DFT results

[r2SCAN] orthorhombic potassium iron oxide (K3Fe2O4) (Fdd2): largest spin moment on one atom = 3.880 μB
[PBEsol] monoclinic yttrium scandium gallium nitride (YSc5GaN7) (Cm), +2.4% (001) biaxial strain, out-of-plane dimension fixed (remark: doubtful: the gap is so narrow that the bands may be inverted): hole mass (harmonic mean over directions) = 0.432 m_e
[PBE] TaWS4, sheet, +4.5% biaxial strain in its plane: work function = 5.95 eV
[GW (G₀W₀@PBE)] orthorhombic perovskite BaTiO3, under biaxial strain of +1.5% in the (010) plane: theoretical band gap = 3.72 eV [lab value: BaTiO3 (P4mm): band gap 3.3 eV (n-type)]
[BLYP] trigonal intermetallic GaAl2 (P-3m1), under biaxial strain of +2.4% in the (0001) plane (remark: doubtful: the k-mesh, or the interpolation on it, may be too coarse): volume = 19.1 Å³ per atom
[PBEsol] rhombohedral ordered Ba0.5Sr0.5O (R-3m), lattice fixed to that of BaHgO2: mean distance to the nearest neighbour = 2.251 Å, mean distance from the Sr site to its 2 nearest neighbours = 2.136 Å
[PBE] orthorhombic lanthanum indium aluminum antimonide (La2InAl2Sb) (Imm2), under biaxial strain of -1% in the (001) plane: volume = 26.9 Å³ per atom
[LDA] orthorhombic intermetallic ZrTi2Zn2Sn2 (Fmmm), -3% (010) biaxial strain, out-of-plane dimension fixed (remark: doubtful: the average over energy may be far from the value at the Fermi level itself, and can even change the other way): density of states within about 0.2 eV of the Fermi level = 0.664 states/eV per atom
[PBE+D3(BJ)] orthorhombic mercury gallium vanadium oxide (Hg4GaVO8) (F222), shear strain of +1.8% between the [001] and [010] directions (remark: doubtful: the differences between the cells may be largely numerical noise or rounding): hole mass (harmonic mean over directions) = 3.083 m_e
[PBE] tetragonal strontium ruthenium tin oxide (Sr3Ru2SnO9) (P4/mmm), under biaxial strain of -2% in the (110) plane (remark: doubtful): density of states within about 0.4 eV of the Fermi level = 0.308 states/eV per atom
[PBE0] cubic ordered NaTa0.5Nb0.5O3 (Fm-3m): theoretical band gap = 3.99 eV
[LDA] CoAg (P-6m2), -3.6% uniaxial strain along [1-100]: net moment = 0.82 μB per atom
[LDA] rock-salt AgF (remark: without LO-TO splitting): top optical phonon = 215 cm⁻¹ [lab value: zone-centre TO phonon 5.1 THz (NaCl structure)]
[rVV10] trigonal GeTi3C3Sn (P3m1): density of states within about 0.2 eV of the Fermi level = 0.576 states/eV per atom
[PBEsol] tetragonal barium zirconium lead oxide (Ba2ZrPbO6) (P4/mmm): density = 7.372 g/cm³, mean distance to the nearest neighbour = 2.264 Å, lattice constant a = 5.963 Å, lattice constant c = 4.238 Å, mean distance from the Pb site to its 5 nearest neighbours = 2.138 Å
[LDA] tetragonal manganese cadmium sulfide (Mn5CdS) (P4/mmm), lattice fixed to that of Mn5CdSe: density of states within about 0.4 eV of the Fermi level = 0.843 states/eV per atom, largest spin moment on one atom = 3.866 μB
[HSEsol] orthorhombic ordered Si0.5Ge0.5 (Pmma): theoretical smallest direct gap = 1.117 eV
[PBE+D3(BJ)] WMo3S8 (P-6m2), -1% biaxial strain in the (0001) plane: hole mass (harmonic mean over directions) = 0.763 m_e, energy relative to the unstrained cell = 3.431 meV/atom, mean in-plane stress, positive in tension = -2.998 GPa
[PBE+D3(BJ)] NbPtS4 (P2/m): lattice constant a = 5.426 Å, lattice constant b = 3.498 Å, lattice constant c = 5.963 Å, density = 6.107 g/cm³, mean distance to the nearest neighbour = 2.425 Å, β of the conventional cell = 90.84 °
[rev-vdW-DF2] trigonal WTiSe2Te2 (P3m1): lattice constant a = 3.492 Å, lattice constant c = 13.43 Å, density = 7.550 g/cm³, mean distance to the nearest neighbour = 2.624 Å
[GFN1-xTB (tight binding)] 3R-WSe2 (remark: doubtful: it relaxed to a cell whose proportions differ from the given one's by over 8%): elastic constant C33 = 68.55 GPa, elastic constant C44 = 17.98 GPa
[LDA] monoclinic ordered SnS1.25Se0.75 (Cm), ordered Cm structure with 46% unlike-atom pairs: energy of formation = -0.42 eV per atom
[GFN1-xTB (tight binding)] hexagonal GeSi4C7 (P-6) (remark: doubtful: it relaxed to a cell whose proportions differ from the given one's by over 8%): volume = 15.1 Å³ per atom
[HSE06@PBE] orthorhombic cesium lead tin iodide (Cs2PbSnI6) (Pmc21), under biaxial strain of +0.75% in the (001) plane (remark: doubtful: the k-points may have missed a band edge, or a crossing of bands): theoretical band gap = 2.68 eV [lab value: Cs2PbSnI6 (alloy, Pnma): band gap 1.35 eV (film, optical absorption onset)]
[CHGNet 0.3.0+D3(BJ) (machine-learned potential)] tetragonal calcium scandium niobium oxide (Ca2ScNbO6) (I4/m): lowest optical phonon at the zone centre (negative if imaginary) = -143.2 cm⁻¹
[SevenNet-0 (machine-learned potential)] monoclinic iron osmium bismuth iodide (FeOsBi2I2) (P2/m), under biaxial strain of -1.5% in the (100) plane: volume = 26.2 Å³ per atom
[PBEsol] monoclinic intermetallic CoNi2Cu (C2/m), under biaxial strain of +1% in the (001) plane: longest distance from Ni to its first shell of neighbours = 2.495 Å, strain normal to the (001) plane = -0.989 %
[PBE+D3(BJ)] trigonal ordered TiS0.5Se1.5 (P-3m1), ordered P-3m1 structure with 12% unlike-atom pairs: volume = 19.9 Å³ per atom
[PBEsol] WO2 (P42/mnm), on the lattice of SnO2: density of states within about 0.2 eV of the Fermi level = 0.845 states/eV per atom
[PBEsol] MgCd2S2Se (P3m1), -2.4% biaxial strain in the (11-20) plane: strain normal to the (11-20) plane = 2.530 %
[PBE] SnPbHf2O6 (Amm2), +1% biaxial strain in the (010) plane: theoretical band gap = 2.33 eV
[PBE+SOC] PtSeTe, sheet, +0.5% biaxial strain in its plane: density of states within about 0.2 eV of the Fermi level = 0.338 states/eV per atom